Computed values

Q: What does r2SCAN give for the (10-10) surface of Y3IrNi2Al3 in P-62m (18.1 Å film)?
A: The E_surf is 1.57 J m⁻².

Q: What does optB88-vdW give for a freestanding sheet of WTaO4 in Cm, No. 8 (thickness of 2 layers) (remark: doubtful)?
A: The work function Φ is 7.42 eV.

Q: What does LDA give for the (100) surface of SnLa2Se5 in Pbam, No. 55 (thickness t = 4.0 Å) (remark: doubtful: it includes the strain energy of another functional's geometry)?
A: The E_surf is 0.61 J m⁻².

Q: What does PBEsol give for cubic perovskite PbGeO3?
A: The average volume per atom is 11.3 Å³/atom.
Experiment gives PbGeO3 (R-3) a volume of 17.08 Å³/atom (293 K, diffraction).

Task: estimate the r2SCAN result for Mn2TaGe in Fm-3m, No. 225.
Answer: unit cell dimension a 6.141 angstrom, crystal density 10.42 g/cc, average nearest-neighbor distance ⟨d_NN⟩ 2.659 angstrom and shortest interatomic distance d_min 2.659 angstrom

Q: What does r2SCAN give for C substituting for Si in Ti5Si3 in P63/mcm (1 in 12)?
A: The ΔE_sub is 1.84 eV.

Task: estimate the r2SCAN result for the (100) surface of YTi2Al4 in I4/mmm (6.8 Å film).
Answer: DOS within ~0.2 eV of E_F 1.050 states/eV per atom

Task: estimate the HSE06 result for the (100) surface of RhCaSi in P4/nmm, No. 129 (thickness t = 4.1 Å).
Answer: DOS within ~0.2 eV of E_F 0.770 states/eV per atom

Task: estimate the MS1 result for the (101) surface of Ag2RhMg3 in P4/mmm, No. 123 (thickness t = 9.1 Å).
Answer: DOS within ~0.2 eV of E_F 0.361 states/eV per atom

Q: What does HSE06 give for Ba2V3O9 in P21 (remark: doubtful)?
A: The calculated widest gap in the density of states around E_F is 2.886 eV.

Q: What does PBEsol give for the (100) surface of NiCo2Fe2 in I4mm, No. 107 (thickness t = 3.7 Å)?
A: The E_surf is 2.79 J m⁻².

Q: What does PBEsol give for CuCo4 in P-6m2, No. 187?
A: The DOS within ~0.4 eV of E_F is 0.950 states/eV per atom, the spin polarisation of the electronic states near the Fermi level is -48.54 % and the largest atomic spin magnetic moment is 1.595 Bohr magnetons.